DFT results

crystal, symmetry, method, remark, E_f [eV atom⁻¹], expt.
trigonal InB2As2P, #156, DFT (PBEsol), -, 0.02, -
orthorhombic In3PSb2, #65, DFT (PBE), doubtful: the cell's symmetry or starting geometry may have kept it from a lower structure, 0.08, -
Ga3AlSb4, P3m1, PET-MAD-S 1.6 (machine-learned potential), -, -0.23, -
Sr2MnAlO6, P4/mmm, DFT (PBEsol), -, -2.58, -
monoclinic HfZr3Cu2, #10, vdW-DF-cx, -, -0.14, -
In4Se3S, P3m1, PBEsol+D3, -, -0.55, -
RbCoPBr, Cc, DFT (PBEsol), -, -0.52, -
tetragonal MnFeCo2, #119, DFT (PBE), not the ground state, 0.09, -
monoclinic As4N3F3, #12, SevenNet-0 (machine-learned potential), -, -0.34, -
tetragonal HfTa2C3, #139, WC, doubtful: it includes the strain energy of another functional's geometry, -0.86, -
monoclinic InAlTe3, #8, PBE+D3(BJ), -, -0.27, -
triclinic MgTiS3, #1, r2SCAN meta-GGA, -, -1.46, -
cubic K2AuYCl6, #225, LAK, doubtful: it includes the strain energy of another functional's geometry, -1.99, -
monoclinic HfZr7N8, #12, DFT (PBEsol), -, -1.97, -
hexagonal WMo3Ni4, #187, DFT-LDA, doubtful: it includes the strain energy of another functional's geometry, 0.19, -
triclinic AgSiF6, #2, PBE+D3(BJ), doubtful: it includes the strain energy of another functional's geometry, -2.32, -
tetragonal In2GaP2As, #119, DFT (PBEsol), -, -0.23, -
cubic ZnCdNi4O8, #216, DFT (PBEsol), -, -0.97, -
trigonal WMo2O6, #156, DFT (PBE), doubtful: it includes the strain energy of another functional's geometry, -1.88, -
monoclinic Sb4S3Te3, #10, DFT-LDA, -, -0.19, -
rhombohedral ScAl3O6, #146, DFT-LDA, doubtful: it includes the strain energy of another functional's geometry, -3.46, -
Heusler TiCo2Sn, #225, SevenNet-0 (machine-learned potential), -, -0.40, "formation enthalpy -154 kJ/mol (powder, 298 K, high-temperature direct synthesis calorimetry)"
orthorhombic HfSnO4, #65, DFT-LDA, -, -2.93, -
trigonal HgSnNAs, #156, DFT (PBE), -, 0.49, -
tetragonal Mn2AuAl, #123, DFT (PBE), -, -0.09, -
tetragonal SnSb2Te4, #119, DFT (PBEsol), -, -0.07, "SnSb2Te4 (R-3m): formation enthalpy -143.6 kJ/mol (298 K, EMF measurements)"
hexagonal Mn2Zn2Ga2O7, #194, PBE+U, -, -1.96, -
tetragonal ScCa2BiO6, #123, RPBE, -, -2.07, -
orthorhombic YSc2AlN4, #66, PET-OMAD-S (machine-learned potential), -, -1.67, -
LaRu3Si2, P6/mmm, PET-MAD-S 1.6 (machine-learned potential), -, -0.67, -
Li4Rh2HgPb, R3m, DFT (PBE), doubtful: it includes the strain energy of another functional's geometry, -0.26, -
rhombohedral Fe2Co4InGe, #166, SevenNet-0 (machine-learned potential), -, -0.11, -